{"compound": "AlB₄As₅", "space_group": "No. 160", "method": "PBE", "average volume per atom [Å³/atom]": 15.7}
{"compound": "LaLuO3", "space_group": "P3m1", "system": "on the lattice of LaScO3", "method": "SevenNet-l3i5+D3(BJ) (machine-learned potential)", "bulk modulus B0 [GPa]": 151}
{"compound": "TiSnS₂Se₂", "system": "2D slab, biaxially strained in plane by +4.5%", "method": "PBE", "average nearest-neighbor distance [angstrom]": 2.587, "thickness d from the bottommost to the topmost atom [angstrom]": 3.089, "minimum distance from Ti to its nearest neighbors [angstrom]": 2.483, "d_max from Ti to its first coordination shell [angstrom]": 2.682}
{"compound": "CsCl-type RuSi", "space_group": "Pm-3m", "system": "+2% biaxial strain in the (001) plane", "method": "PBEsol", "average volume per atom [Å³/atom]": 12.8}
{"compound": "Ti₃PtSi₄", "space_group": "No. 6", "system": "under biaxial strain of +0.75% in the (010) plane", "method": "PBE", "density of states N(E) averaged over approximately EF ± 0.2 eV [states/eV per atom]": 0.643, "E_strained − E_unstrained [meV per atom]": 0.999, "average in-plane stress (tensile positive) [GPa]": 1.561}
{"compound": "Cs2TiF6", "space_group": "P-3m1", "system": "+2.4% uniaxial strain along [1-100]", "method": "PET-OMat-S+D3(BJ) (machine-learned potential)", "average volume per atom [Å³/atom]": 19.0, "measured": "unstrained Cs2TiF6 (P-3m1): volume = 18.59 Å³/atom (295 K, diffraction)"}
{"compound": "Al₄TeSe₂S", "space_group": "No. 160", "method": "PBE+D3(BJ)", "effective mass of electrons [m0]": 0.43}
{"compound": "Sc₃InN₄", "space_group": "No. 221", "system": "under biaxial strain of -2.4% in the (001) plane", "method": "PBE", "remark": "without LO-TO splitting", "top zone-centre optical mode [cm⁻¹]": 570}
{"compound": "P (elemental phosphorus)", "space_group": "No. 64", "method": "PBE+D3(BJ)", "density ρ [g cm⁻³]": 2.919, "average nearest-neighbor distance [angstrom]": 2.227, "unit cell dimension a [angstrom]": 3.322, "unit-cell parameter b [angstrom]": 10.18, "c [angstrom]": 4.168, "mean distance d_avg of the 3 nearest atoms from the P site [angstrom]": 2.235, "measured": "density = 2.699 g/cm³ (black phosphorus, 293 K), a = 3.31 Å (A17, 293 K, on the paper's own axes)"}
{"compound": "Ge₄Se₃S", "space_group": "No. 36", "method": "LDA", "average volume per atom [Å³/atom]": 20.7}
{"compound": "Ba2SrTi3O9", "space_group": "P4mm", "system": "-1.6% biaxial strain in the (001) plane", "method": "PBE", "average volume per atom [Å³/atom]": 13.0}
{"compound": "Sn₂Si₃", "space_group": "No. 8", "system": "under biaxial strain of +1% in the (001) plane", "method": "GFN1-xTB (tight binding)", "average volume per atom [Å³/atom]": 26.0}
{"compound": "MgZnTe₂", "space_group": "No. 31", "method": "HSEsol", "calculated band gap [eV]": 2.34}
{"compound": "AlB2-type TaB2", "space_group": "P6/mmm", "system": "on the lattice of MoB2", "method": "r2SCAN", "θD^el [K]": 674.9, "measured": "unstrained TaB2 (P6/mmm): Debye temperature = 545 K"}
{"compound": "SrPbHf₂O₆", "space_group": "No. 123", "method": "WC", "remark": "doubtful: it includes the strain energy of another functional's geometry", "formation energy per atom [eV atom⁻¹]": -2.95}
{"compound": "Eu₂SrWO₆", "space_group": "No. 87", "method": "PBE+U", "formation energy per atom [eV atom⁻¹]": -2.93}